Simulation summary

| Compound | Symmetry | Case | Functional | Remark | Computed bandgap energy [eV] | experimental value |
|---|---|---|---|---|---|---|
| ordered K0.25Rb0.75AgSe | I4mm | +5.4% shear strain between [001] and [110] | r2SCANh | - | 1.49 | - |
| zinc-blende BeS | F-43m | +2% biaxial strain in the (111) plane, other dimensions held | DFT (r2SCAN) | - | 3.60 | unstrained BeS (F-43m): band gap = 5.5 eV |
| SbSeS | Cm | - | MS1 | - | 1.13 | - |
| LaAlTe2 | Pm | -3.6% uniaxial strain along [001] | DFT-PBEsol | - | 0.33 | - |
| In4S4TeSe | Imm2 | - | AK13 | - | 2.77 | - |
| HfNb3Ru2 | P4/mmm | - | DFT-PBEsol | - | 0.00 | - |
| ScAlO3 | R-3 | - | B1WC | - | 6.08 | - |
| LaPd2Ga3 | P6/mmm | on the lattice of LaCu2Ga3 | LDA (VWN) | - | 0.00 | - |
| Ti3VCr2N6 | C2/m | - | DFT (r2SCAN) | - | 0.00 | - |
| NaBaYWO6 | F-43m | - | B1WC | - | 3.79 | - |
| In2NAs | P3m1 | - | DFT-PBEsol | - | 0.00 | - |
| TiAlMoNi | Cmm2 | - | hybrid DFT (HSE06) | - | 0.00 | - |
| Nb3MoS5Se3 | P3m1 | - | PBEsol+SOC | - | 0.00 | - |
| PtSi2 | Fm-3m | - | WC | - | 0.00 | - |
| CsAgMgTe2 | I-4m2 | on the lattice of CsAgCdTe2 | HSEsol | - | 2.34 | - |
| HgSb2Te2Cl2 | C2/m | - | DD-r2SCANH | - | 1.18 | - |
| Y2CuNi | P4/mmm | - | r2SCAN+rVV10 | - | 0.00 | - |
| ordered Mg0.25Cd0.75S0.5Se0.5 | R3m | on the lattice of MgPb3S2Se2 | hybrid DFT (HSE06) | - | 1.42 | - |
| stannite Cu2ZnGeS4 | - | - | DFT (r2SCAN) | - | 0.78 | band gap = 2.25 eV (stannite, 300 K, direct) |
| SrSbH | P21/m | - | DFT (r2SCAN) | - | 0.39 | - |
| MgSc2HfN4 | P2/m | +3% uniaxial strain along [100] | HISS+SOC | - | 1.17 | - |
| TaWMo2S8 | P3m1 | - | HISS | - | 0.00 | - |
| SnHfO3 | R3m | -1.5% biaxial strain in the (0001) plane | WC | - | 2.73 | - |
| chalcopyrite MgSiAs2 | - | at 2 GPa | TASK | - | 2.03 | MgSiAs2 (I-42d) at ambient pressure: optical gap = 1.83 eV (at an unstated temperature) |
| NbWS2Te2 | P-6m2 | on the lattice of TiWS2Te2 | hybrid DFT (HSE06) | - | 0.00 | - |
| In2SnS | I-42d | +1.5% biaxial strain in the (001) plane | SOGGA | - | 0.00 | - |
| LiCuInAlTe4 | I-4 | - | hybrid DFT (HSE06) | - | 2.15 | - |
| ordered Y2Hf0.5Zr0.5N3 | C2/m | -3.6% biaxial strain in the (001) plane | hybrid DFT (HSE06) | - | 0.00 | - |
| D019 Fe3Sn | P63/mmc | -0.5% uniaxial strain along [1-100] | HSE12 | - | 0.00 | - |
| ZrVNbN3 | P3m1 | on the lattice of ZrTiNbN3 | optB88-vdW | - | 0.00 | - |
| WTiC2 | P-6 | - | DFT-PBEsol | - | 0.00 | - |
| CoPtNi2 | P4/mmm | - | hybrid DFT (HSE06) | doubtful: it relaxed to a cell whose proportions differ from the given one's by over 8% | 0.00 | - |